First-principles data

trigonal Ba$_3$MgTa$_2$O$_9$ in P-3m1, on the r2SCAN structure | an optimally tuned hybrid with spin-orbit coupling | computed lowest direct bandgap: 5.60 eV
half-Heusler MnIrSn | B3LYP | formation enthalpy: -0.4 eV/atom
orthorhombic BaZn$_2$As$_2$ | optB86b-vdW | lattice parameter along the a axis: 9.964 Å | unit-cell parameter b: 4.247 Å | c: 10.876 Å; vs expt.: a = 10.01, b = 4.246, c = 10.91 Å (diffraction, on the paper's own axes)
EuO in Fm-3m | BLYP | spin magnetic moment μ$_S$ on the europium atom: 6.62 Bohr magnetons; vs expt.: ordered moment = 6.9 μB (rock salt, for Eu)
cubic Ba$_2$ZnWO$_6$ in Fm-3m | optB86b-vdW | formation enthalpy: -2.7 eV/atom
VCl3 in R-3 | vdW-DF3-opt2 | magnetic moment per atom: 0.5 μ_B/atom
Rb2In2(Te4O10)(TeO3)2 in P-1 | r²SCAN | V/N: 18 A^3/atom; vs expt.: volume = 17.27 Å³/atom (298 K, diffraction)
CsCl-type CsAu in Pm-3m, on the r2SCAN structure | HSE | computed lowest direct bandgap: 1.82 eV